At the PBE level, Pb2ZrTiO6 [Pmm2] (-0.75% biaxial strain in the (001) plane) (remark: doubtful) shows a me* of 1.05 m_e.
At the PBEsol level, Al₃P₂As [Imm2] (remark: without LO-TO splitting) shows a maximum zone-center phonon frequency (no LO-TO splitting) of 431 cm⁻¹.
At the PET-OMat-S (machine-learned potential) level, AuInSn [P3m1] (remark: doubtful: it relaxed to a cell whose proportions differ from the given one's by over 8%) shows a V/N of 25.5 Å^3/atom.
At the PBE level, TiTaMn₄ [C2/m] shows a total magnetic moment per atom of 0.00 μB per atom.
According to PBE, MgMnZnN₃ [Cc] has an enthalpy of formation of -0.30 eV atom⁻¹.
According to PBE, zinc-blende CdTe [F4̄3m] (-0.5% [001] uniaxial strain) has an energy difference ΔE with respect to the unstrained lattice of 0.059 meV/atom and a tension-positive uniaxial stress of -0.100 GPa.
According to HSE06, GeTiO₄ [Cmmm] (in the GeSiO₄ lattice) has a computed VBM–CBM gap of 3.25 eV.
According to GW (G₀W₀@PBEsol), MgAl₂SiO₆ [P3̄m1] (-1.5% equibiaxial strain in (0001)) has a computed VBM–CBM gap of 4.56 eV.
At the PET-OMat-S (machine-learned potential) level, Al6P5As [Pmm2] shows a wavenumber of the lowest-lying optical phonon at the Brillouin zone centre (negative if imaginary) of 81.80 cm⁻¹.
At the LDA level, Ba2N [R-3m] shows an electronic DOS in a window of about ±0.2 eV centered on the Fermi energy of 0.664 states/eV per atom and an average band velocity magnitude at EF of 3.023 10⁵ m/s.
According to PBEsol, LiNaO₂ [P4/mmm] has a computed VBM–CBM gap of 0.00 eV.
At the PBE level, SnTiO4 [P-3m1] shows a V/N of 27.2 Å^3/atom.
According to PBE+rVV10L, Hf₃TiS₈ [P3̄m1] has a mh* (harmonic average over directions) of 0.784 m_e.
According to PBEsol, a two-dimensional (2D) nanosheet of VSnSe₄ (+1% uniaxial strain along the shortest lattice vector) (remark: doubtful) has a spin polarization around the Fermi energy of 45.25 % and a maximum spin magnetic moment on a single atom of 0.762 Bohr magnetons.
According to PET-OMat-S (machine-learned potential), La₂PtSi₆ [Amm2] has a wavenumber of the lowest-lying optical phonon at the Brillouin zone centre (negative if imaginary) of -193.8 cm⁻¹.
At the r2SCAN level, Fe3Co4Ni5 [Pmm2] shows an electronic DOS in a window of about ±0.4 eV centered on the Fermi energy of 0.664 states/eV per atom, a spin polarization around the Fermi energy of -56.95 % and a maximum spin magnetic moment on a single atom of 3.018 Bohr magnetons.
At the PBE level, Sr2HfRuO6 [P4/mcc] (-1.2% biaxial strain in the (001) plane) (remark: doubtful) shows a total magnetic moment per atom of 0.20 μB per atom.
According to PBE, Y₂C₂N₄O [C2/c] has an a-axis length of 12.86 Å, a lattice parameter b of 5.916 Å, a lattice parameter c of 5.873 Å, a volumetric mass density of 4.196 g/cm³, an average distance from each atom to its closest neighbor of 1.587 Å and an angle between the a and c axes of the conventional cell of 104.0 °.
When GaAl2N3 (alloy, P63mc) is measured, the band gap is 4.87 eV (film, optical transmittance and reflectance). According to PBE+D3(BJ), GaAl2N3 [P3m1] (-0.75% biaxial strain in the (10-10) plane) has a computed direct band gap of 3.030 eV.
At the SevenNet-0+D3(BJ) (machine-learned potential) level, Ca2NH [P-3m1] shows an enthalpy of formation of -0.88 eV atom⁻¹.
At the PBEsol level, TaMo [Cmmm] (+1.6% equibiaxial strain in (001)) shows a V/N of 16.6 Å^3/atom.
According to optB88-vdW, HfTiVN₃ [I4mm] (-1% equibiaxial strain in (001)) has an electronic DOS in a window of about ±0.2 eV centered on the Fermi energy of 0.477 states/eV per atom.
At the r2SCAN level, Sc3La [Fm-3m] shows a V/N of 27.7 Å^3/atom.
According to MACE-MPA-0 (machine-learned potential), Fe₅Ni [P3̄m1] (remark: without LO-TO splitting) has a maximum zone-center phonon frequency (no LO-TO splitting) of 205 cm⁻¹.